First-principles data

B2 LaMg (Pm-3m) | HSEsol | lattice parameter along the a axis 3.940 Å; vs experimental value: a = 3.973 Å (CsCl type)
Ca2MgSi2O7 (P-421m) | vdW-DF2 | lattice parameter along the a axis 7.949 Å | cell length c 5.083 Å; vs experimental value: a = 7.84, c = 5.015 Å (åkermanite)
SbAs (#160) | SCAN | lattice parameter along the a axis 4.070 Å | cell length c 10.597 Å; vs experimental value: a = 4.066, c = 10.889 Å (single crystal, 295 K, single-crystal X-ray diffraction)
rutile-type FeF2 | HSEsol | lattice parameter along the a axis 4.660 Å | cell length c 3.274 Å; vs experimental value: a = 4.697, c = 3.309 Å (rutile)
Na2CdGe2Se6 (Cc) | rVV10 | lattice parameter along the a axis 7.594 Å | lattice parameter b 13.405 Å | cell length c 12.323 Å | unit-cell angle β 98.19 deg
ordered Ba0.6Sr0.4TiO3 (#12) | optB88-vdW | lattice parameter along the a axis 16.847 Å | lattice parameter b 5.621 Å | cell length c 6.884 Å | unit-cell angle β 105.79 deg
perovskite TbMnO3 | BEEF-vdW | lattice parameter along the a axis 5.976 Å | lattice parameter b 7.409 Å | cell length c 5.333 Å; vs experimental value: a = 5.302, b = 5.856, c = 7.4 Å (orthorhombic distorted perovskite, 300 K, Pbnm setting, powder neutron diffraction, on the paper's own axes)
B1 CaO | r2SCAN | lattice parameter along the a axis 4.794 Å; vs experimental value: a = 4.811 Å (fcc, 298 K)
CeCo3B2 (#191) | rev-vdW-DF2 | lattice parameter along the a axis 5.013 Å | cell length c 3.007 Å; vs experimental value: a = 5.057 Å (298 K)
TbN (Fm-3m) | r2SCAN+D4 | lattice parameter along the a axis 4.914 Å; vs experimental value: a = 4.92 Å
Sr2CuO2Cl2 (#139) | r2SCANh | lattice parameter along the a axis 3.956 Å | cell length c 15.748 Å; vs experimental value: a = 3.972, c = 15.613 Å (K2NiF4-type body-centred tetragonal, 300 K, neutron diffraction)
Na2In2SiS6 (Cc) | revTPSS | lattice parameter along the a axis 11.968 Å | lattice parameter b 8.029 Å | cell length c 12.323 Å | unit-cell angle β 107.73 deg